Calculated properties

crystal; space group; case; theory; remark; volume [Å³/atom]; experimental value
digallium pentatelluride; I4/m; +1% [100] uniaxial strain; r2SCAN; -; 33.1; -
Pt2NiAl3; P4/mmm; -; PET-OMat-S (machine-learned potential); -; 13.8; -
carbon dioxide; Pa-3; pressurized to 3 GPa; HSE06+D3; -; 12.4; CO2 (Pa-3) at ambient pressure: volume = 14.82 Å³/atom (150 K, diffraction)
Mn6B2Si; Immm; -; MACE-MPA-0 (machine-learned potential); -; 9.8; -
HfTaO4; P4/nmm; pressurized to 15 GPa; PBEsol; -; 9.9; -
In5NSb4; Cmmm; -; PET-OMAD-S (machine-learned potential); -; 24.6; -
UPdSb2; P4/nmm; -; r2SCAN; -; 23.3; -
Cu8Ga; I4/mmm; -; HISS; -; 12.2; -
GdScSn; I4/mmm; -; PBEsol; -; 26.1; -
MgPd6In; P4/mmm; -; vdW-DF2; -; 17.6; -
Cr2Co5Ni; I4/mmm; -; MEAM (force field); doubtful: it relaxed to a cell whose proportions differ from the given one's by over 8%; 11.1; -
SrCF; C2/m; -; SevenNet-l3i5 (machine-learned potential); -; 18.5; -
MgHg3Se3Te; Amm2; -; r2SCAN; -; 30.3; -
Ga5As4Sb; R-3m; -; PBEsol; -; 19.6; -
iridium(IV) selenide; Pa-3; -; LDA; -; 18.3; IrSe2 (Pnma): volume = 19.35 Å³/atom (diffraction)
ScKSnS4; Imma; -; PBEsol; -; 25.5; -
PdCo2PtGe2; Amm2; pressurized to 4.5 GPa; MACE-MPA-0 (machine-learned potential); -; 13.5; -
Sn2Ge; Fm-3m; -; r2SCAN; -; 27.6; -
PdNi2; P-3m1; -; WC; -; 12.1; -
Sr2RuAlSe6; Fm-3m; -; MACE-MPA-0 (machine-learned potential); -; 25.0; -
Ti2Cu3; I4/mmm; +0.5% biaxial strain in the (001) plane; r2SCAN; doubtful; 13.7; unstrained Ti2Cu3 (I4/mmm): volume = 13.77 Å³/atom (diffraction)
BaTaO3; P63/mmc; -; PBEsol; -; 13.9; -
NaScTe2; P6_3/mmc; -; PBEsol; -; 28.5; -
Rb2Si2Se5; C2/c; (001) plane strained biaxially by -2.4%; PET-OMat-S (machine-learned potential); -; 34.7; -